Calculated properties

When hcp Ta is calculated with DFT-PBEsol, the mean atomic volume is 18.1 A^3/atom. Experiment gives Ta (P-421m) a volume of 18.41 Å³/atom (diffraction).
When KO4Br in I41/a is calculated with DFT (r2SCAN), the harmonic mean of the directional hole effective masses is 6.628 m0.